Calculated properties

When SiTe (No. 36) (initial structure: P21) is calculated with BEEF-vdW, the cell volume per atom is 30.4 Å^3/atom.
We ran r2SCAN+D3(BJ) on RuN3O3I (No. 186) and found that its calculated band-gap energy is 1.13 eV.
When In2CuSb (Amm2) is calculated with OFR2 (remark: doubtful: it includes the strain energy of another functional's geometry), the formation energy is 0.04 eV/atom.
When Mg2Cd2S2SeTe (No. 38) is calculated with DFT (PBEsol), the electron band mass is 0.16 m0.
We ran hybrid DFT (HSE06) on Sn3SeTe2 (No. 164) and found that its calculated band-gap energy is 0.00 eV.
When FeIn2S4 (I-4) (-1.5% biaxial strain in the (110) plane, other dimensions held) is calculated with DFT (r2SCAN), the maximum local spin moment is 3.403 μB, the strain energy Es is 3.344 meV per atom and the half-trace of the in-plane stress tensor (compression negative) is -1.394 GPa.
When Ti2FeIr2CuGa2 (P-4m2) (P-4m2 order with 67% unlike pairs) is calculated with DFT (r2SCAN), the N(E) within ~0.4 eV of EF is 0.379 states/eV per atom.
When Sc6UO12 (R-3) is calculated with DFT (r2SCAN), the cell volume per atom is 12.0 Å^3/atom.
As measured, unstrained Si (4-layer polytype, P63/mmc) has a band gap of 1.2 eV (optical transmission). When 2H-Si ((11-20)-plane biaxial strain: -3.6%, cell clamped out of plane) is calculated with MN15-L, the calculated band-gap energy is 0.00 eV.
We ran DFT (PBEsol) on GaIn4As2Sb3 (I-4m2) (+1% uniaxial strain along [100]) and found that its strain energy Es is 0.540 meV per atom and its σ (uniaxial, tension positive) is 0.596 GPa.
When the titanium vanadium carbide TiV2C2 (No. 71) is calculated with WC, the cell volume per atom is 10.9 Å^3/atom.
When Mg2Ti4CN (No. 164) (-3% [0001] uniaxial strain, lateral dimensions fixed) is calculated with SCAN, the N(E) within ~0.2 eV of EF is 0.600 states/eV per atom.
We ran DFT (PBEsol) on Ag2SiS3 (No. 14) and found that its calculated Eg^dir is 1.507 eV.
We ran DFT (PBEsol) on the manganese tin germanide Mn2SnGe (No. 107) (+2% equibiaxial strain in (001)) and found that its cell volume per atom is 15.1 Å^3/atom.
We ran DFT-LDA on L12 TiPd3 (-2.4% equibiaxial strain in (111)) and found that its lowest zone-centre optic mode frequency (negative when imaginary) is 144.8 cm-1.
When Pt3Pb7 (Im-3m) is calculated with DFT (PBEsol), the N(E) within ~0.4 eV of EF is 0.488 states/eV per atom.
We ran GW (G₀W₀@PBE) on AlB5N6 (P3m1) (at 6 GPa) and found that its calculated Eg^dir is 6.245 eV.
We ran DFT (r2SCAN) on the lead manganese fluoride PbMn2F6 (No. 162) ((11-20)-layered antiferromagnetic order) and found that its cell volume per atom is 15.4 Å^3/atom.
We ran DFT (PBEsol) on ScAg2O4 (I41/a) (-2% biaxial strain in the (001) plane) and found that its strain energy Es is 8.291 meV per atom and its half-trace of the in-plane stress tensor (compression negative) is -5.682 GPa.
When Ru4Pd4Ni (I4/mmm) is calculated with r2SCAN+rVV10, the N(E) within ~0.2 eV of EF is 1.427 states/eV per atom.
When the silver sodium indium telluride AgNaIn2Te4 (No. 121) is calculated with MS2, the calculated band-gap energy is 0.56 eV.
When ScPb2TaO6 (Fm-3m) at ambient pressure is measured, a = 8.136 Å (powder X-ray diffraction). We ran hybrid DFT (HSE06) on cubic ScPb2TaO6 (No. 225) (at 6 GPa) and found that its a is 8.043 angstrom, its density is 9.398 g/cm³, its average nearest-neighbor distance is 2.150 angstrom, its minimum first-shell distance around Ta is 1.964 angstrom, its distance from Ta to its farthest first-shell neighbor is 1.964 angstrom and its change in cell volume is -3.175 %.
When the calcium cadmium platinum germanide Ca2CdPt4Ge3 (No. 115) is calculated with rev-vdW-DF2, the cell volume per atom is 19.8 Å^3/atom.
We ran SevenNet-l3i5 (machine-learned potential) on CuGaOTe (No. 129) and found that its formation energy is -0.62 eV/atom.
We ran RPA@PBEsol on Nb2Cu3 intermetallic (No. 139) (remark: doubtful: it includes the strain energy of another functional's geometry) and found that its formation energy is 0.14 eV/atom.
We ran evGW0@r2SCAN on SnIBr2 (No. 12) ((001)-plane biaxial strain: -3%, cell clamped out of plane) and found that its calculated Eg^dir is 4.533 eV.
As measured, C4H5BrN2O (P-1) has a volume of 11.53 Å³/atom (293 K, diffraction). We ran rVV10 on C4H5BrN2O (P-1) and found that its cell volume per atom is 10.8 Å^3/atom.
We ran DFT (r2SCAN) on ZrRh2Ga intermetallic (No. 225) and found that its cell volume per atom is 15.6 Å^3/atom.
We ran DFT-LDA on Cd2HgS2Se (No. 44) (remark: doubtful: the gap is so narrow that the bands may be crossed or inverted) and found that its calculated band-gap energy is 0.06 eV.
We ran DFT (r2SCAN) on the strontium calcium tin silicide Sr6Ca6SnSi5 (No. 174) ((0001)-plane biaxial strain: +1.5%, cell clamped out of plane) and found that its strain energy Es is 3.607 meV per atom and its half-trace of the in-plane stress tensor (compression negative) is 1.285 GPa.
When Fe2CrCSn (No. 123) is calculated with WC, the magnetic moment is 0.78 Bohr magnetons per atom.
We ran DFT (r2SCAN) on the yttrium zinc oxide YZn2O6 (No. 162) (remark: doubtful: the cells may be in different spin or electronic states, so their differences needn't come from the stated change) and found that its N(E) within ~0.2 eV of EF is 1.302 states/eV per atom.